DFT results

r2SCAN run on BaAc3Cu2N4 [Amm2] finished: cell volume per atom = 19.7 Å^3/atom
HSE06 run on Cs2HfO3 [Cmcm, No. 63] finished: cell volume per atom = 21.7 Å^3/atom
r2SCAN run on Tc3Ge5 [Pnna, No. 52] finished: cell volume per atom = 15.3 Å^3/atom
r2SCAN run on La9Gd3OCl34 [Pm] finished: cell volume per atom = 26.6 Å^3/atom
r2SCAN+rVV10 run on Ra3In4Se5 [P-3m1, No. 164] finished: cell volume per atom = 33.5 Å^3/atom
r2SCAN+rVV10 run on Cu3PSeS3 [Pmn21, No. 31] finished: cell volume per atom = 17.6 Å^3/atom
r2SCAN+rVV10 run on CuIn3P2Te2 [P-4m2, No. 115] finished: cell volume per atom = 27.6 Å^3/atom
r2SCAN+rVV10 run on In8Al4SbAs11 [P1, No. 1] finished: cell volume per atom = 26.6 Å^3/atom
HSE06+D3 run on KMg2BiTe [Pnma, No. 62] finished: cell volume per atom = 31.4 Å^3/atom
r2SCAN run on Ga2S3 [Cmc21, No. 36] finished: cell volume per atom = 22.2 Å^3/atom [observed: Ga2S3 (Cc): volume 21.34 Å³/atom (294 K, diffraction)]
r2SCAN run on CsYSe2 [P63/mmc, No. 194] finished: cell volume per atom = 32.5 Å^3/atom
HSE06 run on Li2SiO3 [Cmc21] finished: cell volume per atom = 9.8 Å^3/atom [observed: volume 9.83 Å³/atom (298 K, diffraction)]
HSEsol run on SrCu16Be7Ge8Te32 [P-4] finished: cell volume per atom = 25.8 Å^3/atom
r2SCAN run on Y6Zr21C26 [Fm-3m] finished: cell volume per atom = 13.9 Å^3/atom
r2SCAN run on Be2BPN4 [I-42m, No. 121] finished: cell volume per atom = 7.2 Å^3/atom
r2SCAN run on Th2Pa2O9 [P-3m1, No. 164] finished: cell volume per atom = 14.1 Å^3/atom
r2SCAN run on HfTaCo3Ga [P63mc, No. 186], treated as non-magnetic finished: cell volume per atom = 13.3 Å^3/atom
r2SCAN run on SrGa2SiO6 [P21/c] finished: cell volume per atom = 11.7 Å^3/atom
r2SCAN run on CsRbCuAs [Pmn21, No. 31] finished: cell volume per atom = 36.2 Å^3/atom
r2SCAN run on Ho2ScHfRe6Ir2 [P3m1] finished: cell volume per atom = 17.5 Å^3/atom
HSE06 run on Ca7La16BeSn8O48 [R3, No. 146] finished: cell volume per atom = 14.2 Å^3/atom
HSE06 run on Ni3MnO6 [R3, No. 146] finished: cell volume per atom = 9.2 Å^3/atom
r2SCAN run on Pd2Pt4Au3 [Immm] finished: cell volume per atom = 15.9 Å^3/atom
r2SCAN run on SrLaZnSbO6 [Pc, No. 7] finished: cell volume per atom = 12.8 Å^3/atom
r2SCAN run on Ta12Nb3Hg3N7 [P-31m, No. 162] finished: cell volume per atom = 14.4 Å^3/atom
r2SCAN run on Ta2Mo4C5 [P2/m, No. 10] finished: cell volume per atom = 11.1 Å^3/atom
LDA run on pyrite-type NiAs2 [Pa-3] finished: cell volume per atom = 15.1 Å^3/atom [observed: volume 16.01 Å³/atom (diffraction)]
r2SCAN+rVV10 run on Cs2InBr5 [Pnma, No. 62] finished: cell volume per atom = 36.2 Å^3/atom
r2SCAN run on BaFe2B2 [I4/mmm, No. 139] finished: cell volume per atom = 15.6 Å^3/atom
r2SCAN run on WAl [P4/nmm, No. 129] finished: cell volume per atom = 15.3 Å^3/atom
r2SCAN run on Ag2Hg2SiSe3S2 [Cc, No. 9] finished: cell volume per atom = 25.1 Å^3/atom
r2SCAN+rVV10 run on Li8Cu6Te7 [R3, No. 146] finished: cell volume per atom = 18.9 Å^3/atom